Calculated properties

Formula	Symmetry	Case	Method	Remark	Result	observed
Mo3Se2S20(0001) surface	P1	against: water	r2SCAN+rVV10	-	semilocal ionisation potential IP = E_vac − E_V 6.00 eV; electron affinity (semilocal DFT) 4.28 eV	-
Si2Te3Se	I-4	Sb on Te's site	r2SCAN, against HSE06's band edges	-	E_C − E_D 2.01 eV; acceptor energy level E_A measured from the top of the valence band 1.75 eV; depth ΔE of the deepest defect level from the closer of E_c and E_v 0.69 eV; acceptor PL peak energy 1.42 eV; classical carrier capture barrier ΔE_b 1.51 eV	-
VPaO5	Pba2	-	r2SCAN	-	volume 13.6 A^3/atom	-
potassium zirconate (K2ZrO3)	Pnma	-	DD-r2SCANH with spin-orbit coupling	-	bandgap difference (lowest direct − fundamental, DD-r2SCANH) 0.00 eV	-
HfZr3Fe6Al2	R3m	-	r2SCAN	-	volume 15.2 A^3/atom	-
AlMg3CuTe5	P21	-	r2SCAN+rVV10	-	ρ_calc 4.32 g cm⁻³; energy relative to the most stable decomposition products 26 meV/atom; cohesive energy (E_coh) 3.33 eV/atom	-
h-magnesia	P63/mmc	-	r2SCAN	-	ρ_calc 3.04 g cm⁻³; energy relative to the most stable decomposition products 62 meV/atom; cohesive energy (E_coh) 5.19 eV/atom	MgO (cubic, Fm-3m): cohesive energy = 5.17 eV per atom (atomization enthalpy at 298 K, thermochemical cycle); MgO (periclase, Fm-3m): density = 3.5 g/cm³
Ni2CaO2	P-3m1	-	r2SCAN	-	total magnetic moment per atom 0.00 μB per atom	-
PtPdIrLa2Ba	Cmcm	-	r2SCAN+rVV10	-	enthalpy of formation -0.83 eV/atom	-
Ga16Co7Sc	P1	-	r2SCAN	-	compression modulus 102 GPa	-
NiBeF6	Pbca	-	r2SCAN+rVV10	-	ρ_calc 3.15 g cm⁻³; energy relative to the most stable decomposition products 24 meV/atom; cohesive energy (E_coh) 4.07 eV/atom	-
La2SrO4	R-3m	-	r2SCAN+U	-	total magnetic moment per atom 0.00 μB per atom	-
Sc2MgO4	Fd-3m	La incorporated on the Mg sublattice	a hydrogen-like model (on r2SCAN's band mass)	a hydrogen-like estimate	La donor level below the conduction band minimum (HSE06) 0.07 eV; HSE06 trap depth of the deepest defect level, relative to the nearest band edge 0.07 eV	-
HoLiO2	P21/c	-	r2SCAN	-	volume 12.7 A^3/atom	-
V5FeNi2	P-4m2	-	r2SCAN	-	volume 12.3 A^3/atom	-
orthorhombic GeS	Pnma	-	HSE06	-	computed band-gap energy 1.61 eV	band gap = 1.6 eV
pyrite-type platinum dibismuthide	Pa-3	-	r2SCAN+rVV10	-	total magnetic moment per atom 0.00 μB per atom	-
AlInTe2(110) surface	I4/mcm	-	r2SCAN+rVV10	-	E_vac − E_VBM 4.53 eV	-
Be2PN3(010) surface	Cmc21	-	r2SCAN	-	E_surf 1.95 J m-2	-
In3Ag8	C2/m	-	r2SCAN	-	enthalpy of formation -0.05 eV/atom	-
ZnBe3Te4	P-43m	-	G0W0 from r2SCAN (with r2SCAN's spin-orbit coupling added)	-	computed E_g^dir (G0W0+SOC) 2.88 eV; computed offset of the smallest direct gap above the band gap in G0W0 with SOC 0.00 eV	-
Sc3YC3	P213	-	r2SCAN+rVV10	-	total magnetic moment per atom 0.00 μB per atom	-
ZnCd2Se3	Imm2	-	HSE06	-	computed band-gap energy 1.65 eV	ZnCd2Se3 (alloy, P63mc): band gap = 1.99 eV (295 K, photoluminescence)
CdCa3S4	Pm-3m	-	r2SCAN	-	volume 22.4 A^3/atom	-